First-principles data

Si₃C (No. 160); GGA-PBE; energy of formation: 0.28 eV per atom
Hf₃SiO₈ (100) (No. 65), film thickness 9.9 Å; r²SCAN; ionization potential: 6.70 eV
NbMoSe₄ (No. 164), neutral v_Se (site 1 of 4), 36-atom cell, chemical potentials of the pure elements; optB88-vdW (remark: doubtful: it includes the strain energy of another functional's geometry); defect formation energy: 2.38 eV
nickel disilicide (No. 225); PET-OMat-S (machine-learned potential); volume: 13.3 Å³ per atom [lab value: volume = 13.17 Å³/atom (diffraction)]
LaTaN₂O (No. 69), Si_N (6-fold site), 1 out of 12; GGA-PBEsol; lattice constant a: 7.915 Å; lattice constant b: 7.966 Å; lattice constant c: 8.548 Å; mean distance from the doped site to its 2 nearest neighbours: 2.361 Å; change in volume per atom: 4.278 %
PbZrS2F2, neutral Pb-on-Zr antisite in a sheet, 24-atom cell; GGA-PBE; theoretical widest gap near the Fermi level: 1.743 eV; theoretical gap between filled and empty levels: 0.000 eV
ScGa₂AlN₄ (No. 111), neutral Al_Ga, 32-atom supercell; HSE; theoretical widest gap near the Fermi level: 3.966 eV; theoretical gap between filled and empty levels: 3.966 eV
caesium dichloroiodide (No. 166); PET-MAD-S 1.6 (machine-learned potential); volume: 36.1 Å³ per atom [lab value: volume = 35.27 Å³/atom (diffraction)]
InAlAsSb (112̄0) (No. 160), film thickness 6.5 Å; GGA-PBEsol; electron affinity: 4.85 eV
tin(II) fluoride (001) (No. 92), film thickness 15.0 Å; RPBE (remark: doubtful: it includes the strain energy of another functional's geometry); surface energy: 0.22 J/m²
AuCuAl4 (Cmme); MACE-MPA-0 (machine-learned potential); energy of formation: -0.15 eV per atom
thallous oxide (No. 166), free-standing 2D crystal, 4 layers thick; PBE+D3; theoretical band gap: 0.80 eV
Ge₂Si (100) (No. 31), d_slab = 6.0 Å, hydrogen termination; GGA-PBE; electron affinity: 3.23 eV
tetragonal BaO2 (I4/mmm), (001) surface, 16.9 Å film; LAK; ionization potential: 4.70 eV
Föppl-structure dilithium peroxide, neutral v_Li (site 1 of 2), Li-rich environment, 32 atoms per supercell; PET-OMat-S (machine-learned potential); defect formation energy: 3.46 eV
ilmenite TiFeO₃, Mn_Ti, x_Mn = 25%; GGA-PBEsol; density of states within about 0.4 eV of the Fermi level: 0.407 states/eV per atom; spin polarisation near the Fermi level: -95.30 %; net spin moment of the cell: 19 μB; largest spin moment on one atom: 3.611 μB
PdPtSTe (No. 160); r²SCAN; density of states within about 0.4 eV of the Fermi level: 0.512 states/eV per atom
Sn3GeTeS3Se4, sheet; GGA-PBEsol; energy of formation: -0.26 eV per atom
baddeleyite-type hafnium dioxide; revTPSS (remark: doubtful: it includes the strain energy of another functional's geometry); energy of formation: -3.57 eV per atom [lab value: formation enthalpy = -1113 kJ/mol, or -3.845 eV/atom (monoclinic, 298 K)]
tin monotelluride (No. 166), neutral Te_Sn, 32-atom supercell at +0.75% equibiaxial strain parallel to (0001), Te-rich growth conditions; MACE-MPA-0 (machine-learned potential); defect formation energy: 0.45 eV
SnZnSe₂ (No. 160); r2SCAN+D3(BJ) (remark: without LO-TO splitting); top optical phonon: 249 cm⁻¹
Ga₆Te₂SSe₃, free-standing 2D crystal; LDA (remark: doubtful: it includes the strain energy of another functional's geometry); energy of mixing from Ga2TeSe and Ga2SSe as such sheets: -10.37 meV/atom
Zr₂CSe (No. 166); PET-MAD-S 1.6 (machine-learned potential); energy of formation: -1.37 eV per atom
TiMoAl₄ (001) (No. 12), film thickness 18.1 Å; GGA-PBEsol; density of states within about 0.2 eV of the Fermi level: 0.498 states/eV per atom
Cd₂PI (112̄0) (No. 160), film thickness 4.3 Å; r²SCAN (remark: doubtful: it includes the strain energy of another functional's geometry); surface energy: 0.23 J/m²
iron sesquioxide (No. 167); GGA-PBEsol; volume: 8.6 Å³ per atom [lab value: volume = 10.06 Å³/atom (diffraction)]
Ge₃C (No. 156), neutral v_Ge (site 2 of 6), Ge-rich environment, 32 atoms per supercell; LDA (remark: doubtful: it includes the strain energy of another functional's geometry); defect formation energy: 0.63 eV
CsKAgSbCl₆ (No. 216); r²SCAN; volume: 30.2 Å³ per atom
Hf₅ZrAlGaN₂ (No. 8); GGA-PBEsol; mean distance from Al to its 8 nearest neighbours: 2.852 Å; mean distance from Ga to its 8 nearest neighbours: 2.821 Å
WMoC (001) (No. 18), film thickness 18.1 Å; GGA-PBE (remark: doubtful: it includes the strain energy of another functional's geometry); surface energy: 3.27 J/m²
HfNbO₄ (100) (No. 119), film thickness 7.9 Å; GGA-PBEsol; density of states within about 0.2 eV of the Fermi level: 0.400 states/eV per atom
CdHgZnS₃ (No. 156), neutral v_Zn, 24-atom supercell; GGA-PBE; mean outward shift of the defect site's first shell of neighbours: 0.029 Å; largest shift of a host atom: 0.168 Å